tetragonal Be₄ZnSe₅ [I4̄m2] by PBEsol → minimum optical phonon frequency ω_min at the Γ point (imaginary modes negative) 68.01 cm⁻¹, ⟨ε_∞⟩ 6.347, static refractive index n(0) averaged over directions 2.519, refractive index difference n_e − n_o 0.013
cubic AlPt₃ [Pm3̄m] by rMS-RPBEl → enthalpy of formation -0.77 eV per atom [measured: AlPt3 (P4/mbm): formation enthalpy -280 kJ/mol, or -0.7255 eV/atom (quoted from the de Boer 1988 and Pretorius 1991 compilations)]
tetragonal Rh₂PdAuNi₄Ge₄ [I4mm] by PBEsol → volume per atom 13.2 Å3/atom
monoclinic Ba₂Cu₂HfSeS₄ [C2/m] by SOGGA → enthalpy of formation -1.43 eV per atom
orthorhombic LiTiNO [Pmmn] by PBEsol+U (remark: doubtful) → CBM effective mass 0.87 m_0
orthorhombic strontium trisulfide (SrS₃) [Aea2] by HSE06 → enthalpy of formation -1.13 eV per atom
orthorhombic Li₂MgCl₂Br₂ [Cmmm] by PBEsol+D3(BJ) → theoretical minimum direct band gap 5.147 eV
SrAuAs [P-6m2] by PET-MAD-S 1.6 (machine-learned potential) → minimum optical phonon frequency ω_min at the Γ point (imaginary modes negative) 41.34 cm⁻¹
epsilon-FeSi-type nickel monosilicide by PBEsol → bulk elastic modulus 200 GPa [measured: bulk modulus 161 GPa (powder, diamond anvil cell XRD at room temperature)]
hexagonal LaAu₃Cu₂ [P6/mmm] by PBEsol → electron-phonon resistivity at 300 K 24.0 μΩ·cm
monoclinic ordered Sr₁.₅Ca₀.₅Si₀.₅Ge₀.₅O₄ [C2] by BLYP+D3(BJ) → volume per atom 15.2 Å3/atom
cubic ScIrAg₆ [Fm3̄m], lattice parameters set to ScIrRh₆ values by PBEsol → λ 0.225, electron mean free path at 300 K 8.219 nm
Ba2TiMnSe6 [P-3m1] by r2SCAN+SOC (remark: not the ground state) → mean density of states in a window of roughly ±0.2 eV centred on E_F 0.246 states/eV per atom, highest spin moment of any atom 3.302 Bohr magnetons, highest atom-resolved orbital moment m_L in absolute value 0.029 Bohr magnetons
rhombohedral sodium bismuth titanate (NaBiTi₂O₆) [R3], lattice parameters set to NaBiHf₂O₆ values by HSE03+SOC (remark: doubtful; without LO-TO splitting) → maximum zone-center phonon frequency (no LO-TO splitting) 812 cm⁻¹
pyrite-type silica [Pa3̄] by r²SCAN → theoretical energy gap 5.37 eV [measured: SiO2 (quartz, P3121): band gap 9.0 eV (approximate)]
ilmenite-type sodium manganese trichloride by revM11 → highest spin moment of any atom 4.629 Bohr magnetons
rhombohedral ordered Hg₀.₂Cd₀.₈S₀.₂Te₀.₈ [R3m], ε_biax = +1.6% in the (0001) plane by r2SCANh → theoretical energy gap 0.81 eV
cubic MgTaZn₂ [Fm3̄m] by PBEsol → mean density of states in a window of roughly ±0.2 eV centred on E_F 0.899 states/eV per atom, avg. Fermi velocity v_F 3.197 10⁵ m/s, Hill-averaged shear modulus G_H 32.80 GPa, modulus of elasticity (Hill average) 89.53 GPa, c11 123.3 GPa, c12 103.6 GPa
tetragonal InGa₂P₂As [I4̄m2], ε_biax = +3.6% in the (001) plane by LDA → theoretical energy gap 0.22 eV
tetragonal ordered KCaP₀.₅As₀.₅ [P4mm] by MACE-MPA-0+D3(BJ) (machine-learned potential) → bulk elastic modulus 29 GPa
TiNiCu2 [P4/nmm] by PBEsol → volume per atom 12.2 Å3/atom
monoclinic Zn₂SeCl₂ [C2/m] by r2SCAN+D3(BJ) → volume per atom 20.2 Å3/atom
tetragonal MgGa₂PbN₄ [I4̄2m] by PET-OMAD-S (machine-learned potential) → c44 89.40 GPa, Poisson's ratio (Hill) 0.295, longitudinal acoustic velocity (polycrystalline average) 5.805 km s⁻¹, transverse wave speed c_T in a polycrystalline solid 3.128 km s⁻¹, θ_D from the mean sound velocity 441.1 K
trigonal ordered In₀.₅Al₀.₅N [P3m1], +0.75% axial strain in the [0001] direction by DSH → theoretical energy gap 1.82 eV [measured: In0.5Al0.5N (alloy, wurtzite, P63mc): optical gap 2.56 eV (film, sputtered on sapphire, degenerate n-type 10^20-10^21 cm-3, Burstein-Moss shifted)]
tetragonal ordered RbCl₀.₅Br₀.₅ [P4/mmm], lattice parameters set to Cs₂ClBr values by HSE06 → theoretical energy gap 5.28 eV
cubic Pt₇In [Fm3̄m] by PBEsol (remark: doubtful) → mean density of states in a window of roughly ±0.2 eV centred on E_F 1.103 states/eV per atom
tetragonal ordered BaZr₀.₅Ti₀.₅N₂ [I4̄] by PET-OMAD-S (machine-learned potential) → minimum optical phonon frequency ω_min at the Γ point (imaginary modes negative) 91.53 cm⁻¹
Ti2Ge5C7 [R3m] by r²SCAN → minimum optical phonon frequency ω_min at the Γ point (imaginary modes negative) 56.73 cm⁻¹
rhombohedral Na₂Li₂SrP₂ [R3̄m] by SG4 (remark: without LO-TO splitting) → maximum zone-center phonon frequency (no LO-TO splitting) 386 cm⁻¹
cubic copper germanide (Cu₃Ge) [Pm3̄m] by WC → mean density of states in a window of roughly ±0.2 eV centred on E_F 0.324 states/eV per atom, avg. Fermi velocity v_F 9.659 10⁵ m/s
hexagonal SrTl₂P₂ [P6₃/mmc] by PET-OMAD-S (machine-learned potential) → Hill-averaged shear modulus G_H 26.15 GPa, modulus of elasticity (Hill average) 65.73 GPa, c11 84.74 GPa, c12 26.25 GPa, c13 25.57 GPa, c33 81.05 GPa
tetragonal Sr₂Li₂CoO₂S₂ [I4/mmm], +0.75% axial strain in the [001] direction by MACE-MPA-0 (machine-learned potential) (remark: doubtful: it relaxed to a cell whose proportions differ from the given one's by over 8%; without LO-TO splitting) → maximum zone-center phonon frequency (no LO-TO splitting) 486 cm⁻¹